{"formula": "AgTaWO6", "sg": "Ima2", "xc": "r2SCAN+U", "calculated minimum direct band gap [eV]": 3.09}
{"formula": "SrLaAlO4", "sg": "I4mm", "xc": "HSE06", "calculated minimum direct band gap [eV]": 4.77, "calculated E_gap with SO coupling [eV]": 4.53}
{"formula": "LaB3O6", "sg": "C2/c", "xc": "HSE06", "calculated minimum direct band gap [eV]": 7.40}
{"formula": "ZrV2O7", "sg": "Pa-3", "expt.": "optical gap 2.05 eV (ceramic, 298 K, UV-vis absorption)", "xc": "r2SCAN", "calculated minimum direct band gap [eV]": 3.01}
{"formula": "GdWO4Cl", "sg": "C2/m", "xc": "HSE06", "calculated minimum direct band gap [eV]": 4.98, "calculated E_gap with SO coupling [eV]": 4.56}
{"formula": "LiAlTe2", "sg": "I-42d", "xc": "HSE06+D3", "calculated minimum direct band gap [eV]": 2.94, "calculated E_gap with SO coupling [eV]": 2.69, "D_calc [g/cm^3]": 4.29, "formation energy with respect to competing phases [meV atom⁻¹]": -49}
{"formula": "PbZrO3", "sg": "Amm2", "xc": "HSE06", "calculated minimum direct band gap [eV]": 3.99}
{"formula": "MgAl2SiN4", "sg": "Pc", "xc": "r2SCAN", "calculated minimum direct band gap [eV]": 4.66}
{"formula": "NaBa3BiO6", "sg": "R-3c", "xc": "HSE06", "calculated minimum direct band gap [eV]": 3.69, "calculated E_gap with SO coupling [eV]": 3.54}
{"formula": "Ba6SrZr(BO3)6", "sg": "R-3", "xc": "HSE06", "calculated minimum direct band gap [eV]": 5.96}
{"formula": "CsDyW2O8", "sg": "Pccm", "xc": "HSE06", "remark": "4f levels left out", "calculated minimum direct band gap [eV]": 5.74, "calculated E_gap with SO coupling [eV]": 5.69}
{"formula": "Nd2Hf2O7", "sg": "Fd-3m", "expt.": "band gap 5.0 eV (single crystal, ultraviolet absorption)", "xc": "HSE06", "remark": "4f levels left out", "calculated minimum direct band gap [eV]": 5.51, "calculated E_gap with SO coupling [eV]": 5.42}